Calculated properties

formula; space group; system; functional; remark; heat of formation [eV/atom]; measured
U3Si; Pm-3m; -; DFT (r2SCAN); -; -0.23; U3Si (I4/mcm): formation enthalpy -105 kJ/mol, or -0.271 eV per atom (at 298 K, by calorimetry)
NbHfPt2Se8; C2/m; -; hybrid DFT (HSE06); doubtful: it includes the strain energy of another functional's geometry; -0.83; -
Sn4Se5S; C2/m; -; hybrid DFT (HSE06); doubtful: it includes the strain energy of another functional's geometry; -0.32; -
Zn3STe2; P1; -; DFT (LDA); doubtful: it includes the strain energy of another functional's geometry; -0.31; -
Al6MoO12; R-3; -; DFT (LDA); doubtful: it includes the strain energy of another functional's geometry; -3.01; -
CrGaF6; P-3; -; vdW-DF2; doubtful: it includes the strain energy of another functional's geometry; -2.82; -
Mg5ZrTa3; C2/c; -; DFT (PBEsol); -; 0.15; -
CaOF; C2/m; -; SevenNet-0 (machine-learned potential); -; -2.91; -
IrGe; Pnma; -; BLYP; doubtful: it includes the strain energy of another functional's geometry; -0.13; formation enthalpy -66.2 kJ/mol, or -0.343 eV per atom (by direct synthesis calorimetry)
Mg2ZrCu; I4/mmm; -; DFT (LDA); doubtful: it includes the strain energy of another functional's geometry; -0.08; -
Mg3Nb2S8; C2/m; -; SevenNet-l3i5 (machine-learned potential); -; -0.99; -
Cu4MgHgSn2Se4Te4; Amm2; -; DFT (PBEsol); -; -0.27; -
Ti2MnFe; Pm-3m; -; PET-OMat-S (machine-learned potential); -; -0.37; -
VCrO2; R-3m; -; RPA@r2SCAN; "not the ground state; doubtful: it includes the strain energy of another functional's geometry"; -1.65; -
AgCdGaTe3; Cm; Cm-type order, 57% pairs of dissimilar atoms; DFT (PBEsol); doubtful: it relaxed to a cell whose proportions differ from the given one's by over 8%; -0.26; -
BiScO3; R3m; -; LAK; -; -2.51; -
V2MoTe6; P-6m2; -; r2SCAN+rVV10; -; -0.36; -
Zr3NbCN3; Amm2; -; DFT (LDA); doubtful: it includes the strain energy of another functional's geometry; -1.70; -
Mn3Fe6Ni4Pd2; P-1; -; DFT (PBEsol); doubtful; 0.05; -
MgAg2SiS2TeSe; Cc; -; TM; doubtful: it includes the strain energy of another functional's geometry; -0.31; -
CrBrI2; Ama2; -; rVV10; not the ground state; -0.84; -
Mn2CSb; P63/mmc; -; SCAN; doubtful: it includes the strain energy of another functional's geometry; 0.08; -
Pd2AuSn; P4/mmm; -; SCAN+rVV10; -; -0.34; -
KAl6; Pm-3m; -; N12; -; 0.56; -